Computed values

compound	space group	system	theory	remark	result	lab value
monoclinic GaIr	P2$_{1}$/c	-	r2SCAN	-	formation energy -0.37 eV per atom	GaIr (Pm-3m): formation enthalpy = -86.6 kJ/mol (give or take 0.019, by direct synthesis calorimetry)
LaPtPO	P4/nmm	-	HSE06	doubtful: it includes the strain energy of another functional's geometry	formation energy -2.07 eV per atom	-
orthorhombic Ca$_{3}$Hg	Cmcm	-	r2SCAN	-	formation energy -0.34 eV per atom	Ca3Hg (Pnma): formation enthalpy = -118 kJ/mol (298 K, Knudsen effusion mass spectrometry)
triclinic C$_{8}$H$_{5}$ClN$_{4}$	P-1	external pressure of 4.5 GPa	r2SCAN+D3(BJ)	-	lattice constant a 3.368 Å; b-axis lattice constant 9.310 Å; c-axis lattice parameter 10.80 Å; volumetric mass density 1.993 g/cm³; average nearest-neighbor distance ⟨d$_{NN}$⟩ 1.214 Å; minimum first-shell coordination distance d$_{min}$ of N 1.318 Å	C8H5ClN4 (P-1): a = 3.755, b = 10.098, c = 11.314 Å (187 K, X-ray diffraction, on the paper's own axes)